Calculated properties

Ba$_2$CuTe$_3$ (space group P$\bar{6}$, #174) / PBEsol / a-axis length 7.886 angstrom / lattice constant c 5.223 angstrom / density 4.256 g/cm³ / mean nearest-neighbor separation 2.781 angstrom / distance from copper to the closest atom in its first coordination shell 2.483 angstrom / longest Cu–neighbour distance in the first coordination sphere 2.483 angstrom
Al$_3$AsSb$_2$ (space group Imm2, #44), -1% biaxial strain in the (001) plane / PBE / a-axis length 4.249 angstrom / cell parameter along the b axis 12.73 angstrom / lattice constant c 6.113 angstrom / density 4.010 g/cm³ / mean nearest-neighbor separation 2.552 angstrom / distance from antimony to the closest atom in its first coordination shell 2.666 angstrom
thenardite (sodium sulfate), +1.5% biaxial strain in the (001) plane / PBEsol / a-axis length 5.967 angstrom / cell parameter along the b axis 9.944 angstrom / lattice constant c 12.26 angstrom / density 2.593 g/cm³ / mean nearest-neighbor separation 1.733 angstrom / distance from oxygen to the closest atom in its first coordination shell 1.496 angstrom; vs measured: Na2SO4 (oF56, Fddd): a = 5.86 Å (on the paper's own axes); unstrained Na2SO4 (thenardite, Fddd): density = 2.663 g/cm³ (at STP)
BaPd$_2$CTe (space group P4mm, #99), -2% biaxial strain in the (001) plane / PBEsol / a-axis length 3.833 angstrom / lattice constant c 6.894 angstrom / density 8.028 g/cm³ / mean nearest-neighbor separation 2.488 angstrom / distance from palladium to the closest atom in its first coordination shell 2.137 angstrom / longest Pd–neighbour distance in the first coordination sphere 2.137 angstrom
YAlN2 (space group P3m1), -0.8% biaxial strain in the (0001) plane / PBEsol / a-axis length 3.419 angstrom / lattice constant c 10.98 angstrom / density 4.299 g/cm³ / mean nearest-neighbor separation 1.998 angstrom / distance from aluminum to the closest atom in its first coordination shell 1.871 angstrom / longest Al–neighbour distance in the first coordination sphere 2.037 angstrom
wurtzite HgTe (space group P63mc) / LDA / a-axis length 4.557 angstrom / lattice constant c 7.481 angstrom / density 8.101 g/cm³ / mean nearest-neighbor separation 2.794 angstrom / distance from mercury to the closest atom in its first coordination shell 2.794 angstrom / longest Hg–neighbour distance in the first coordination sphere 2.800 angstrom; vs measured: HgTe (F-43m): density = 8.17 g/cm³
TaTi$_3$Si$_2$Ge$_2$ (space group Pmmm, #47), -4.5% biaxial strain in the (100) plane / PBE / a-axis length 3.830 angstrom / cell parameter along the b axis 4.372 angstrom / lattice constant c 7.201 angstrom / density 7.243 g/cm³ / mean nearest-neighbor separation 2.620 angstrom / distance from tantalum to the closest atom in its first coordination shell 2.660 angstrom
delafossite CuInO2 (space group R-3m) / PBE / a-axis length 3.360 angstrom / lattice constant c 17.52 angstrom / density 6.117 g/cm³ / mean nearest-neighbor separation 1.942 angstrom / distance from indium to the closest atom in its first coordination shell 2.215 angstrom / longest In–neighbour distance in the first coordination sphere 2.215 angstrom; vs measured: a = 3.292, c = 17.388 Å (diffraction)
TaW$_2$N$_3$ (space group P$\bar{6}$m2, #187), +2% biaxial strain in the (0001) plane / PBE / a-axis length 2.957 angstrom / lattice constant c 8.554 angstrom / density 15.14 g/cm³ / mean nearest-neighbor separation 2.219 angstrom / distance from tantalum to the closest atom in its first coordination shell 2.240 angstrom / longest Ta–neighbour distance in the first coordination sphere 2.240 angstrom
monoclinic InGaO3 (space group C2/m), at 10 GPa / PBE / a-axis length 12.77 angstrom / cell parameter along the b axis 3.220 angstrom / lattice constant c 5.982 angstrom / density 6.422 g/cm³ / mean nearest-neighbor separation 1.896 angstrom / distance from oxygen to the closest atom in its first coordination shell 1.825 angstrom
GaAl$_2$N$_3$ (space group Cm, #8), -0.5% biaxial strain in the (001) plane / PBE / a-axis length 11.52 angstrom / cell parameter along the b axis 3.142 angstrom / lattice constant c 7.500 angstrom / density 4.194 g/cm³ / mean nearest-neighbor separation 1.908 angstrom / distance from aluminum to the closest atom in its first coordination shell 1.890 angstrom
SbSeS (space group C2/m, #12), at 1 GPa / PBE+D3(BJ) / a-axis length 15.76 angstrom / cell parameter along the b axis 3.956 angstrom / lattice constant c 11.18 angstrom / density 5.503 g/cm³ / mean nearest-neighbor separation 2.464 angstrom / distance from selenium to the closest atom in its first coordination shell 2.387 angstrom
TaNbO$_5$ (space group C2/m, #12), -1.2% uniaxial strain along [010] / r2SCAN / a-axis length 7.708 angstrom / cell parameter along the b axis 7.628 angstrom / lattice constant c 6.891 angstrom / density 6.114 g/cm³ / mean nearest-neighbor separation 1.912 angstrom / distance from tantalum to the closest atom in its first coordination shell 1.922 angstrom
Sr2MgReO6 (space group Fm-3m) / PBE / a-axis length 7.973 angstrom / density 6.314 g/cm³ / mean nearest-neighbor separation 2.123 angstrom
WMo$_3$ (space group R$\bar{3}$m, #166), +2.4% uniaxial strain along [1-100] / PBE / a-axis length 9.106 angstrom / lattice constant c 2.725 angstrom / density 12.20 g/cm³ / mean nearest-neighbor separation 2.725 angstrom / distance from tungsten to the closest atom in its first coordination shell 2.725 angstrom / longest W–neighbour distance in the first coordination sphere 2.804 angstrom
FePtPdNi (space group Pmmm), -1.2% biaxial strain in the (010) plane / PBE / a-axis length 3.623 angstrom / cell parameter along the b axis 3.898 angstrom / lattice constant c 3.825 angstrom / density 12.79 g/cm³ / mean nearest-neighbor separation 2.634 angstrom / distance from platinum to the closest atom in its first coordination shell 2.634 angstrom
Al$_3$InN$_4$ (space group P$\bar{4}$3m, #215) / PBE / a-axis length 4.558 angstrom / density 4.416 g/cm³ / mean nearest-neighbor separation 1.953 angstrom / distance from indium to the closest atom in its first coordination shell 2.129 angstrom / longest In–neighbour distance in the first coordination sphere 2.129 angstrom
ilmenite CdTiO3 (space group R-3) / PBEsol / a-axis length 5.242 angstrom / lattice constant c 14.85 angstrom / density 5.873 g/cm³ / mean nearest-neighbor separation 1.950 angstrom / closest interatomic contact involving cadmium 2.219 angstrom; vs measured: a = 5.26, c = 14.94 Å (E2_2 (ilmenite type)), density = 5.8 g/cm³ (ilmenite)
WC-type niobium nitride / PBE / a-axis length 2.961 angstrom / lattice constant c 2.882 angstrom / density 8.111 g/cm³ / mean nearest-neighbor separation 2.236 angstrom; vs measured: a = 2.94, c = 2.79 Å (diffraction); NbN (cubic, Fm-3m): density = 8360 kg/m³
Y3CF5 (space group P-62m), at 6 GPa / r2SCAN / a-axis length 6.394 angstrom / lattice constant c 3.400 angstrom / density 5.155 g/cm³ / mean nearest-neighbor separation 2.272 angstrom / distance from yttrium to the closest atom in its first coordination shell 2.231 angstrom / longest Y–neighbour distance in the first coordination sphere 2.252 angstrom
rutile tin dioxide (space group P4$_2$/mnm, #136) / PBE / a-axis length 4.832 angstrom / lattice constant c 3.243 angstrom / density 6.611 g/cm³ / mean nearest-neighbor separation 2.092 angstrom / distance from tin to the closest atom in its first coordination shell 2.092 angstrom / longest Sn–neighbour distance in the first coordination sphere 2.095 angstrom; vs measured: a = 4.74 Å, density = 6.95 g/cm³ (cassiterite, single crystal)
Pt5NiGe2Si2 (space group Cm), -1% biaxial strain in the (001) plane / LDA / a-axis length 11.81 angstrom / cell parameter along the b axis 3.295 angstrom / lattice constant c 7.425 angstrom / density 14.21 g/cm³ / mean nearest-neighbor separation 2.431 angstrom / distance from nickel to the closest atom in its first coordination shell 2.409 angstrom
BaMnSb$_2$ (space group I4/mmm, #139), -0.75% uniaxial strain along [110] / r2SCAN / a-axis length 4.465 angstrom / lattice constant c 24.80 angstrom / density 5.855 g/cm³ / mean nearest-neighbor separation 3.062 angstrom / distance from manganese to the closest atom in its first coordination shell 2.767 angstrom / longest Mn–neighbour distance in the first coordination sphere 2.767 angstrom; vs measured: unstrained BaMnSb2 (D023, I4/mmm): a = 4.53, c = 24.34 Å
TiSi$_2$C$_3$ (space group P3m1, #156) / PBEsol / a-axis length 3.147 angstrom / lattice constant c 15.64 angstrom / density 3.469 g/cm³ / mean nearest-neighbor separation 1.910 angstrom / distance from carbon to the closest atom in its first coordination shell 1.862 angstrom / longest C–neighbour distance in the first coordination sphere 2.070 angstrom